First-principles data

Compound	Space group	System	Method	Remark	Result	lab value
monoclinic calcium vanadium oxide (CaV₂O₆)	C2/m	-	DFT (PBEsol)	-	lattice constant a 10.33 Å; lattice constant b 3.621 Å; lattice constant c 7.171 Å	a = 10.063, b = 3.674, c = 7.04 Å (powder, synchrotron X-ray diffraction, on the paper's own axes)
Si3Ge2Sn	Imm2	-	PET-OMAD-S (machine-learned potential)	-	formation energy 0.07 eV per atom	-
tetragonal WGeSi(110) slab	I4mm	11.5 Å thick film	PET-OMat-S (machine-learned potential)	-	surface energy 1.69 J/m²	-
orthorhombic strontium phosphide (Sr₃P₄)	Fdd2	(010) surface, 12.9 Å thick film	DFT (r2SCAN)	-	ionization potential 3.33 eV	-
B2 NiAl(110) slab	Pm3̄m	8.2 Å thick film	DFT (LDA)	-	work function 4.84 eV	work function 4.81 eV (CsCl structure (B2), (110) face, photoemission low-energy cutoff)
HgMg3S2Se2	P3m1	(11-20) surface, 6.2 Å film	HSE06@PBE	-	ionization potential 6.53 eV	-
orthorhombic BN	Fmm2	two-dimensional (2D) nanosheet, 4 layers thick	HSE06@PBE	-	electron affinity 1.51 eV	BN (cubic, F-43m): electron affinity -0.3 eV
GaAl2As3	P3m1	(11-20) surface, 4.0 Å film	DFT (LDA)	doubtful: it includes the strain energy of another functional's geometry	surface energy 0.72 J/m²	-
orthorhombic SnGe₃O₈	C222	-	DFT (PBEsol)	-	static dielectric constant 12.3	-
tetragonal indium aluminum phosphide (InAl₃P₄)	I4̄2m	neutral Al-site vacancy (V_Al) (site 2 of 2), 32-atom supercell, elemental reference states	MACE-MPA-0 (machine-learned potential)	-	formation energy 3.99 eV	-
orthorhombic cobalt nickel boride (CoNiB)	Ima2	-	MACE-MPA-0 (machine-learned potential)	-	bulk modulus 246 GPa	-
orthorhombic hafnium titanium silicide (HfTiSi₂)	Pmc2₁	Ti-site Ta (Ta_Ti), x_Ta = 25%	DFT (PBE)	doubtful: the average over energy may be far from the value at the Fermi level itself, and can even change the other way	density of states within about 0.4 eV of the Fermi level 0.373 states/eV per atom	-
M'-YTaO4	P2/c	neutral Ta vacancy, 24-atom cell, from the pure elements	DFT (PBEsol)	-	formation energy 17.64 eV	-
orthorhombic Ag-In-Sn compound Ag₅InSn₂	Pmm2	-	DFT (r2SCAN)	-	density of states within about 0.4 eV of the Fermi level 0.279 states/eV per atom	-
Sn4SiGe3	Pm	neutral Ge vacancy (site 3 of 3), 32-atom cell, from the pure elements	PET-OMAD-S (machine-learned potential)	-	formation energy 1.43 eV	-
monoclinic GaAl₃As₂Sb₂	Pm	-	SevenNet-0 (machine-learned potential)	-	elastic Debye temperature 249.6 K	-